DFT results

Cs3Au2I [Immm] by LDA (remark: doubtful) -> hole eff. mass (directional harmonic avg.) 1.256 m0
In<sub>2</sub>O<sub>3</sub> [P6<sub>3</sub>/mmc, hexagonal], pressurized to 2 GPa by SevenNet-l3i5 (machine-learned potential) (remark: without LO-TO splitting) -> maximum zone-center phonon frequency (no LO-TO splitting) 578 cm⁻¹ [experiment: In2O3 (cubic bixbyite, Ia-3) at ambient pressure: highest zone-centre phonon = 636.2 cm⁻¹ (single crystal, 10 K, Raman spectroscopy)]
Ta<sub>3</sub>AlC [Cmcm, orthorhombic], cell parameters taken from Ta<sub>3</sub>GaC by GGA-PBEsol (remark: without LO-TO splitting) -> maximum zone-center phonon frequency (no LO-TO splitting) 738 cm⁻¹
In<sub>2</sub>Ga<sub>3</sub>As<sub>4</sub>Sb [R3m, rhombohedral], (0001)-plane biaxial strain: +2% by r²SCAN -> lattice constant a 4.276 Å, unit-cell parameter c 51.31 Å, mass per unit volume 5.274 g/cm3, mean nearest-neighbour (NN) spacing 2.553 Å, shortest bond length from Sb to its first coordination sphere 2.655 Å, maximum distance from Sb to its first-shell neighbors 2.741 Å
CsRbLi<sub>4</sub>P<sub>2</sub> [Pmm2, orthorhombic] by rVV10+SOC -> E<sub>form</sub> -0.60 eV atom⁻¹
TaAlN [P4/nmm, tetragonal] by r²SCAN -> lowest zone-centre optic mode frequency (negative when imaginary) 92.48 cm⁻¹
SrMgAu<sub>2</sub>Ga<sub>2</sub> [P-3m1, trigonal] by PET-OMAD-S (machine-learned potential) -> Voigt–Reuss–Hill shear modulus 31.59 GPa, Hill Young's modulus E<sub>H</sub> 81.47 GPa, second-order elastic constant C<sub>11</sub> 139.0 GPa, second-order elastic constant C<sub>12</sub> 67.16 GPa, second-order elastic constant C<sub>13</sub> 29.26 GPa, second-order elastic constant C<sub>33</sub> 84.28 GPa
CaPd<sub>2</sub>SiAs [Fmm2, orthorhombic] by r²SCAN -> volume per atom 18.0 Å^3/atom